At the SevenNet-l3i5 (machine-learned potential) level, chalcopyrite magnesium silicon diphosphide [No. 122] shows a bulk elastic modulus of 69 GPa.

At the DFT (LDA) level, nitratine (nitrate of soda) (at 1.5 GPa) shows a volume of 10.9 Å³/atom. As measured, NaNO3 (R-3c) at ambient pressure has a volume of 12.48 Å³/atom (293 K, diffraction).

At the DFT-PBE level, Al1 Cu2 In1 S4 [No. 164] shows a volume of 21.1 Å³/atom.

According to DFT-PBE, In1 N8 Sc6 Y1 [No. 25] (remark: doubtful: the gap is so narrow that the bands may be inverted) has an average electron effective mass of 0.27 m_0.